r²SCAN+SOC predicts that the Ag2 Al1 Y4 Zn1(10-10) surface in R-3m, No. 166 (film 7.3 angstroms in thickness) has a calculated bandgap energy of 0.0 eV.

In the lab, GaTe0.5Se0.5 (alloy, monoclinic, C2/m) shows a band gap of 1.8 eV (nanostructure, photoluminescence). HSE06+D3(BJ) gives Ga2TeSe in C2/m a calculated bandgap energy of 1.3 eV.

HSEsol predicts that the Ba1 Ga1(11-20) surface in P6_3/mmc, No. 194 (film 8.4 angstroms in thickness) has a calculated bandgap energy of 0.0 eV.

r²SCAN gives a (010) film of Pd5Ag (about 12 Å thick, with Pt for the outermost Pd) a calculated bandgap energy of 0.0 eV.

HISS gives F6 Hg2 Tl1 W1 in Immm, No. 71 a calculated bandgap energy of 0.0 eV.

mBEEF predicts that the (100) surface of Sc5AsSe5 in C2/m (11.4 Å film) has a calculated bandgap energy of 0.0 eV.

HSE06 predicts that the Al1 Mo2 N4 W1(11-20) surface in P3m1, No. 156 (film 5.9 angstroms in thickness) has a calculated bandgap energy of 0.5 eV.

SOGGA gives the As1 Ti1 V1(100) surface in P4/nmm, No. 129 (film 8.9 angstroms in thickness) a calculated bandgap energy of 0.0 eV.

r²SCAN predicts that Au2 Cu1 La4 Ru1 in Pmm2, No. 25 has a calculated bandgap energy of 0.0 eV.

rev-vdW-DF2 gives In4 Li1 Mg1 Sr6 in C2/m, No. 12 a calculated bandgap energy of 0.0 eV.

EV93 gives a (10-10) surface slab of Al1 Mn2 O6 (thickness t ≈ 8 Å (ordered-cell indices), Fe substitution at the outermost Mn sites) a calculated bandgap energy of 0.0 eV.

When bulk Ba1 O3 Ti1 (P4mm) is measured, the band gap is 3.4 eV. HSE06 predicts that the Ba1 O3 Ti1(001) surface in P2_1/m, No. 11 (film 6.3 angstroms in thickness) has a calculated bandgap energy of 5.1 eV.